Computed values

Compound; Space group; System; measured; Functional; Remark; Result
MgZnO2; P-4m2, tetragonal; +1% equibiaxial strain in (001); -; LDA; -; lowest optical phonon frequency at Γ (imaginary shown as negative) 188.8 cm-1
RbAu; Pm-3m; -; -; r2SCAN; -; ε_∞ (isotropic average) 4.985
Zr2CN; P4/mmm; +2.4% biaxial strain in the (001) plane, other dimensions held; -; PBE; -; "average DOS within approximately ±0.2 eV of the Fermi level 0.266 states/eV per atom; mean magnitude of the group velocity on the Fermi surface 7.698 10⁵ m/s; E(ε) − E(0) 24.58 meV per atom; direction-averaged in-plane stress σ_ip (positive for tension) 12.41 GPa"
zinc-blende SiGe; -; +3.6% (110) biaxial strain, out-of-plane dimension fixed; -; PBEsol; -; lowest optical phonon frequency at Γ (imaginary shown as negative) 370.4 cm-1
O3-LiCoO2; -; +3% equibiaxial strain in (0001); -; HSE06; -; computed E_gap 3.96 eV
KLiTa2O6; R3, rhombohedral; -1.2% equibiaxial strain in (0001); -; HSE06@PBE; -; computed E_gap 4.69 eV
Co2ReGa; Fm-3m; -; -; LDA; -; "average DOS within approximately ±0.2 eV of the Fermi level 1.750 states/eV per atom; mean magnitude of the group velocity on the Fermi surface 1.658 10⁵ m/s; degree of spin polarisation around E_F -22.55 %; maximum spin magnetic moment on a single atom 0.798 μB"
WMoN3F3; Cm, monoclinic; -; -; MS2; doubtful: it includes the strain energy of another functional's geometry; formation energy from the elements -0.95 eV atom⁻¹
Sc3BBi; Pm-3m, cubic; -; -; MACE-MPA-0 (machine-learned potential); -; lowest optical phonon frequency at Γ (imaginary shown as negative) 91.28 cm-1
α-Sn; -; -; "C11 = 69 GPa (inelastic neutron scattering), C12 = 29.3 GPa (gray tin, 300 K), C44 = 36 GPa (gray tin (α), single crystal); Sn (I41/amd): shear modulus = 19 GPa (single crystal); Sn (β, I41/amd): Young's modulus = 54 GPa"; PBEsol; -; "average DOS within approximately ±0.2 eV of the Fermi level 0.068 states/eV per atom; G_Hill 22.16 GPa; modulus of elasticity (Hill average) 56.53 GPa; elastic stiffness constant C11 62.45 GPa; elastic stiffness constant C12 31.70 GPa; elastic stiffness constant C44 28.31 GPa"
BaScV2O6; P-1, triclinic; -; -; r2SCAN; -; magnetic moment 0.30 μB/atom
ScMnSe3; C2/m, monoclinic; -; -; rev-vdW-DF2; -; "D_calc 4.815 g/cc; avg. NN distance r_NN 2.497 Å; a-axis length 6.455 Å; lattice parameter b 12.10 Å; unit cell dimension c 6.280 Å; conventional unit cell angle β 108.7 deg"
Ni2TeSe; P-6m2; on the lattice of Cu2TeSe; -; PBEsol; -; computed E_gap 0.00 eV
SnSi3Ge4; P3m1, trigonal; +3.6% (0001) biaxial strain, out-of-plane dimension fixed; -; GFN1-xTB (tight binding); -; "E(ε) − E(0) 28.26 meV per atom; direction-averaged in-plane stress σ_ip (positive for tension) 4.573 GPa"
Al3B5N8; Cm, monoclinic; -; -; PET-OMat-S (machine-learned potential); -; volume per atom 7.7 Å3/atom
YSc2InN4; R3m, rhombohedral; -0.75% equibiaxial strain in (0001); -; PBE; -; "a-axis length 3.291 Å; unit cell dimension c 32.12 Å; D_calc 5.781 g/cc; avg. NN distance r_NN 2.303 Å; shortest center-to-vertex distance in the N coordination polyhedron 2.258 Å; distance from N to its farthest first-shell neighbor 2.380 Å"